Calculated properties

crystal	symmetry	case	functional	remark	result	expt.
hexagonal tantalum niobium vanadium nitride TaNb4VN6	#174	-	DFT (PBEsol)	-	average volume per atom 11 Å^3/atom	-
monoclinic scandium indium gallium nitride Sc4InGaN6	#12	-3% biaxial strain in the (001) plane	DFT (PBE)	-	average of the two in-plane principal stresses (tension taken as positive) -12.18 GPa	-
orthorhombic potassium nickel aluminum fluoride KNiAlF6	#74	-	r2SCAN meta-GGA	-	magnetization M 0.0 μ_B/atom	-
tetragonal Pb2ZnS2Se	#119	on the lattice of Cd2ZnS2Se	DFT (PBEsol)	-	electronic density of states near the Fermi level (within about 0.2 eV) 0.158 states/eV per atom	-
orthorhombic Al3As2Sb	#44	-	DFT (PBEsol)	-	longest As–X distance (X = first-shell neighbor) 2.486 Å	-
orthorhombic hafnium zirconium niobium nitride Hf2ZrNbN4	#65	-	DFT (PBE)	-	electronic density of states near the Fermi level (within about 0.2 eV) 0.364 states/eV per atom	-
cubic CsPbBr3	Pm-3m	+1.8% shear strain between [110] and [001]	PBE+D3	-	calculated bandgap energy 1.8 eV	-
monoclinic hafnium oxide	#14	-	HSE06 hybrid DFT	-	calculated smallest valence-to-conduction band gap at the same k-point 5.766 eV	smallest direct gap 5.61 eV (monoclinic, powder, 300 K, diffuse reflectance)
rhombohedral barium titanate	-	+1% uniaxial strain along [0001]	rigid-ion Morse (force field)	doubtful	average volume per atom 13 Å^3/atom	unstrained BaTiO3 (R3m): volume 12.84 Å³/atom (diffraction)
orthorhombic cadmium manganese telluride Cd3MnTe4	#25	-	DFT (PBEsol)	-	average volume per atom 33 Å^3/atom	-
wurtzite GaN	P63mc	-	PBE+D3(BJ)-ATM	-	lowest zone-center optical phonon frequency (negative if imaginary) 135.6 1/cm; mean clamped-ion dielectric constant 5.909; n_∞ (orientational average) 2.431	electronic permittivity 5.3, refractive index 2.4 (wurtzite, at 555 nm, 300 K)
rhombohedral BiSbSe2Te	#160	-	PBE+D3(BJ)	-	electron band mass 0.12 mₑ	-